Computed values

[MEAM (force field)] Ag7Cu (R-3m), -1% biaxial strain in the (0001) plane: mean atomic volume = 16.1 Å3/atom
[PET-OMat-S (machine-learned potential)] Fe (Fm-3m), ε_[111] = +1.5%, uniaxial: mean atomic volume = 10.6 Å3/atom [experiment: unstrained Fe (Fm-3m): volume 11.58 Å³/atom (diffraction)]
[r2SCAN+rVV10] HfNi2Al5 (I4/mmm), -3% (001) biaxial strain: mean atomic volume = 13.6 Å3/atom
[PET-OMat-S (machine-learned potential)] TiPtAl2 (P4/mmm): mean atomic volume = 15.5 Å3/atom
[r2SCAN+D3(BJ)] TiAs4 (Cmmm): mean atomic volume = 19.4 Å3/atom
[r2SCAN+D3(BJ)] HfZrSnTe6 (R-3): mean atomic volume = 31.8 Å3/atom
[r2SCAN+D3(BJ)] C3Te8 (P-1), at 1 gigapascals: mean atomic volume = 27.9 Å3/atom
[PBEsol] Pb2Zn2SeTe3 (P-4m2), at 3 gigapascals: mean atomic volume = 31.1 Å3/atom
[PBEsol] Sn4Si9C (Cm), +1.6% uniaxial strain along [001]: mean atomic volume = 21.5 Å3/atom
[PBEsol] Cs2MgCdP2 (P-4m2): mean atomic volume = 28.4 Å3/atom
[PBEsol] Na2Mn3Cl8 (R-3m), spins parallel: mean atomic volume = 23.3 Å3/atom [experiment: Na2Mn3Cl8 (R-3m): volume 24.19 Å³/atom (diffraction)]
[HSE06] CsY2TlTe4 (P-6m2): mean atomic volume = 37.1 Å3/atom
[PBEsol] RuIn3 (P42/mnm): mean atomic volume = 22.1 Å3/atom
[r2SCAN] Hf5ZrSn2Ge (Amm2), ε_[010] = +1.2%, uniaxial: mean atomic volume = 21.3 Å3/atom
[MACE-MPA-0 (machine-learned potential)] V2AlC MAX phase (P63/mmc): mean atomic volume = 12.1 Å3/atom
[PET-OMAD-S (machine-learned potential)] Nb2MoGe2 (P4/mbm): mean atomic volume = 15.9 Å3/atom
[HSE06] MgMn5Se6 (P-62m): mean atomic volume = 24.7 Å3/atom
[r2SCAN] Co4AgCu (Amm2): mean atomic volume = 12.1 Å3/atom
[r2SCAN] Ti5In4Ga (P4/mmm): mean atomic volume = 18.3 Å3/atom
[PET-MAD-S 1.6 (machine-learned potential)] Ni2AuSn4 (R-3m), +3.6% (11-20) biaxial strain: mean atomic volume = 20.5 Å3/atom
[PBEsol] Zr2VW3 (P4/mmm): mean atomic volume = 16.9 Å3/atom
[MACE-MPA-0 (machine-learned potential)] LaNi4Co (Cmmm): mean atomic volume = 14.4 Å3/atom
[WC] pyrite PdSe2, at 4 gigapascals: mean atomic volume = 18.8 Å3/atom [experiment: PdSe2 (Pbca) at ambient pressure: volume 21.20 Å³/atom (diffraction)]
[HSE06] Hf6N6TeS2 (P-31m): mean atomic volume = 15.0 Å3/atom